DFT results

crystal & space group & system & observed & functional & remark & magnetic moment per atom [Bohr magnetons per atom] \\
\hline
Fe2Co & Fmmm & (010) surface, 4.0 Å film & - & PBEsol & - & 2.36 \\
HfO4V & Pc & - & - & PBE & - & 0.17 \\
NiFe & P-6m2 & - & Fe0.5Ni0.5 (alloy, Fm-3m): saturation moment per atom 1.69 μB (experimental value quoted from Swartzendruber et al.) & PBEsol & - & 1.52 \\
(1 1 0) AlCdCuMn surface & P4mm & 8.0 Å film & - & WC & - & 0.74 \\
GaMn & - & film with its surfaces parallel to the (110) planes, about 9 Å thick ({100} on the underlying cubic axes), with Al for the outermost Ga & - & LDA & - & 1.11 \\
FeI2 & P-3m1 & - & - & LDA & - & 1.33 \\
L12 MnPt3 & Pm-3m & (111) surface, 4.5 Å film & - & LDA (VWN) & doubtful & 1.14 \\
(0001) Fe2O3 surface & R-3c & 8.8 Å film & - & PBE & - & 0.80 \\